Benchmark for BaY2O4 (Pnma)

### Lattice thermal conductivity at 300 K
| source | value | notes |
|---|---|---|
| Slack's formula on r2SCAN's elastic constants | 4.7 W/(m K) | calculated |
| DFT-r2SCAN | 5.3 W/(m K) | calculated |
| Boltzmann equation in r2SCAN | 5.32 W/(m K) | calculated |
| Boltzmann equation in the hybrid HSE06, by the Boltzmann equation in HSE06 | 4.97 W/(m K) | calculated |
| measured | 3.1 W/(m K) | thermal conductivity, orthorhombic, 298 K |

### Young's modulus
| source | value | notes |
|---|---|---|
| r2SCAN+rVV10 | 166 GPa | calculated |
| DFT-r2SCAN | 163 GPa | calculated |
| measured | 108 GPa | orthorhombic |

### Thermal expansion at 300 K
| source | value | notes |
|---|---|---|
| r2SCAN, quasi-harmonic to first order | 9.6 10⁻⁶/K | calculated |
| DFT-r2SCAN | 9.6 10⁻⁶/K | calculated |
| measured | 10.8 10⁻⁶/K | polycrystal, 88% dense, 300 to 1000 K, dilatometry |